Simulation summary

With GFN1-xTB (tight binding), we obtain for Al₆P₅As in #146 an atomic volume of 21.4 A^3/atom.
With PBE+D3(BJ), we obtain for a free-standing 2D crystal of HfTiS₂Se₂ in #8 (1 layer) a mean NN distance of 2.494 Å, a thickness d from the bottommost to the topmost atom of 3.199 Å, an a of 3.556 Å and a b-axis length of 6.158 Å.
Calculations on B20 manganese monogermanide with DFT-PBEsol yield an atomic volume of 12.9 A^3/atom.
Calculations on a free-standing 2D crystal of Nb₂S₃Te in #31 (4 layers) with DFT-r2SCAN (remark: doubtful) yield an E_vac − E_F of 5.89 eV.
With AM05, we obtain for Al2InB3As6 in Cm (remark: doubtful: it includes the strain energy of another functional's geometry) a formation energy from the elements of 0.11 eV/atom.
Calculations on MgCdZn₂O₄ in #38 with DFT-PBEsol yield a calculated E_g of 0.66 eV.
With MACE-MPA-0 (machine-learned potential), we obtain for a neutral Cr vacancy in MoCrTe₄ in #187 (24-atom cell, from the pure elements) (remark: doubtful: it includes the strain energy of another functional's geometry) an E_form of 1.08 eV.
With PBE+D3(BJ), we obtain for a free-standing 2D crystal of cuprous chloride in #138 (4 layers) a calculated lowest direct bandgap of 2.247 eV. In the lab, bulk CuCl (F-43m) shows a band gap of 3.4 eV.
With rev-vdW-DF2, we obtain for Cd₃S₂Te(112̄0) surface in #164 (4.0 Å film) (remark: doubtful: it includes the strain energy of another functional's geometry) a surface energy of 0.34 J/m2.
With rSCAN, we obtain for HgZnSSe(112̄0) surface in #156 (6.1 Å film) (remark: doubtful: it includes the strain energy of another functional's geometry) a surface energy of 0.27 J/m2.
With DFT-r2SCAN, we obtain for Mg₂SnZn₃S₃Se₃(101̄0) surface in #157 (6.0 Å film) an electron affinity χ of 3.52 eV.
With HSE06@PBE, we obtain for alpha-cristobalite germanium oxide(001) surface (10.8 Å film) an electron affinity χ of 5.34 eV.
Calculations on a Li-for-Mg substitution (site 1 of 2) in Mg₄ZnO₅ in #12 (12.5% Li) with PBE+D3(BJ) (remark: doubtful: the moment doesn't fit the electron count, so bands are partly filled on this k-mesh) yield a total spin magnetic moment of the cell of 0.900 μ_B and a highest spin magnetic moment among all atomic sites of 0.155 μ_B.
Calculations on a sheet of WMoO6 in Pmn21 (3 layers) with DFT (LDA) (remark: doubtful) yield a valence band maximum below the vacuum level of 8.43 eV.
Calculations on Ga₃PAs₂(010) surface in #44 (12.0 Å film) with DFT-HSE06 yield a calculated E_g of 1.72 eV.
Calculations on a P-for-Ge substitution in Si₄GeC₃ in #215 (1 in 4) with DFT-PBEsol yield a substitution energy of -2.61 eV.
Calculations on rock-salt PbTe in Fm-3m with DFT (LDA) (remark: doubtful: it includes the strain energy of another functional's geometry) yield a formation energy from the elements of -0.35 eV/atom. In the lab, it shows a formation enthalpy of -70.91 kJ/mol (altaite, 298 K).
Calculations on WOS(100) surface in #65 (13.8 Å film) with DFT-PBEsol yield a surface energy of 0.93 J/m2.
With DFT-PBE, we obtain for zinc blende magnesium selenide in #216 a highest Γ-point phonon frequency of the simulation cell of 308.9 cm⁻¹.
With rev-vdW-DF2, we obtain for an Al-for-Ge substitution in Ge₂As₂Te₅ in #164 (1 in 8) an a of 4.141 Å, an average of the 6 shortest interatomic distances from the doping site of 2.888 Å and a change in average atomic volume of -0.673 %.
With DFT-PBE, we obtain for NiAs-type palladium monoantimonide(101̄0) surface (10.6 Å film) an E_vac − E_F of 4.53 eV.
Calculations on neutral H in an interstitial position in GeSi₅N₈ in #82 (56-atom cell, from the pure elements) with PET-OMAD-S (machine-learned potential) yield an E_form of 0.31 eV.
Calculations on a free-standing 2D crystal of HfTiSe₄ in #12 (1 layer) with DFT (LDA) yield an E_vac − E_F of 5.49 eV.
With DFT (LDA), we obtain for a S-for-N substitution (site 2 of 2) in boron nitride in #187 (1 in 18) a total spin magnetic moment of the cell of 0.981 μ_B and a highest spin magnetic moment among all atomic sites of 0.059 μ_B.
With DFT-PBE, we obtain for a neutral Ti vacancy in TiOsP in P31m (27-atom cell, from the pure elements) (remark: doubtful: it includes the strain energy of another functional's geometry) an E_form of 1.91 eV.
With optB88-vdW, we obtain for CoAuAgGa(110) surface in #99 (8.2 Å film) a density of states N(E) averaged over approximately E_F ± 0.2 eV of 0.749 states/eV per atom.
With DFT-HSE06, we obtain for a free-standing 2D crystal of rhombohedral indium(II) selenide (3 layers) an electron affinity χ of 4.39 eV. Experimentally, InSe (layered, R3m) has an electron affinity of 4.45 eV (few layers).
Calculations on the (10-10) surface of wurtzite LiBr in P63mc (10.7 Å film) with DFT-PBE yield an electron affinity χ of 2.15 eV.
With PET-OMAD-S (machine-learned potential), we obtain for Ga6P3Sb2As in C2 a B_0 of 64 GPa.
With PW91, we obtain for a free-standing 2D crystal of Pt₂SSe₂Te in #156 (2 layers) (remark: doubtful) an E_vac − E_F of 5.10 eV.
With DFT-PBEsol, we obtain for a Ge-for-C substitution in Hf₂TiCN₂ in #156 (1 in 4) a substitution energy of 3.74 eV.
With r²SCAN+rVV10, we obtain for the (100) surface of Mg5S4Te in I-4m2 (4.1 Å film) a valence band maximum below the vacuum level of 4.60 eV.